First-principles data

Ti4GeN3 [P63/mmc]
functional: DFT (PBEsol)
bulk modulus K: 226 GPa

AgAsS [Pca21]
functional: r2SCAN+D4
bulk modulus K: 69 GPa

LaO(O2) [Cmcm]
functional: r2SCAN meta-GGA
bulk modulus K: 98 GPa

K2Cu9CdV6O26 [Pm]
functional: r2SCAN+U
bulk modulus K: 96 GPa

Tb2Ni3Si5 [Ibam]
functional: r2SCAN meta-GGA
bulk modulus K: 145 GPa

MgAl [P4/mmm]
functional: r2SCAN+rVV10
bulk modulus K: 61 GPa

BaU2O7 [I41/amd]
functional: r2SCAN meta-GGA
bulk modulus K: 80 GPa

MgHfN2 [R-3m]
functional: r2SCAN meta-GGA
bulk modulus K: 197 GPa

ZnIn2TeS3 [P2/m]
functional: r2SCAN+rVV10
bulk modulus K: 37 GPa

TbFeO3 [R-3]
functional: r2SCAN+U
bulk modulus K: 172 GPa
experiment: TbFeO3 (orthorhombic perovskite, Pnma): bulk modulus = 181 GPa (powder, synchrotron XRD in diamond anvil cell)

CdIn4P4Se [I-4]
functional: r2SCAN+rVV10
bulk modulus K: 65 GPa

ZnInAlO4 [Cmcm]
functional: r2SCAN meta-GGA
bulk modulus K: 176 GPa

Mo3Si4 [I4/mmm]
functional: r2SCAN meta-GGA
bulk modulus K: 221 GPa

Dy2NiAs2 [P63/mmc]
functional: r2SCAN meta-GGA
bulk modulus K: 104 GPa

CaZrTi2O7 [P-1]
functional: r2SCAN meta-GGA
bulk modulus K: 174 GPa

Pd2InTe [P-6m2]
functional: r2SCAN meta-GGA
bulk modulus K: 107 GPa

Mn6Ga2C [P4/mmm]
functional: r2SCAN meta-GGA
bulk modulus K: 100 GPa

Rh3In [P63/mmc]
functional: r2SCAN meta-GGA
bulk modulus K: 213 GPa

olivine LiScGeO4
functional: r2SCAN meta-GGA
bulk modulus K: 104 GPa

VCo [Pm-3m]
functional: r2SCAN meta-GGA
bulk modulus K: 211 GPa

Ba3SrMo4O16 [P1]
functional: r2SCAN+U
bulk modulus K: 65 GPa

WRe2B [Cmcm]
functional: r2SCAN meta-GGA
bulk modulus K: 378 GPa

Sc3NbO [Pm-3m]
functional: r2SCAN meta-GGA
bulk modulus K: 106 GPa

Sc2Mn3Al [C2]
functional: r2SCAN meta-GGA
bulk modulus K: 71 GPa

La2Rh3Bi2 [I213]
functional: r2SCAN+rVV10
bulk modulus K: 75 GPa

Ta4MoMn [P4/mmm]
functional: r2SCAN meta-GGA
bulk modulus K: 229 GPa

Na2AuSn3 [P63/mmc]
functional: r2SCAN meta-GGA
bulk modulus K: 42 GPa

Sc4TaN5 [Immm]
functional: r2SCAN meta-GGA
bulk modulus K: 242 GPa

Y2Te [I4/mmm]
functional: DFT (PBEsol)
bulk modulus K: 65 GPa

In2Te [R-3m]
functional: r2SCAN+rVV10
bulk modulus K: 30 GPa

CsBr3 [Pnma]
functional: r2SCAN meta-GGA
bulk modulus K: 9 GPa

PrMo2Si2C [P4/mmm]
functional: r2SCAN+rVV10
bulk modulus K: 182 GPa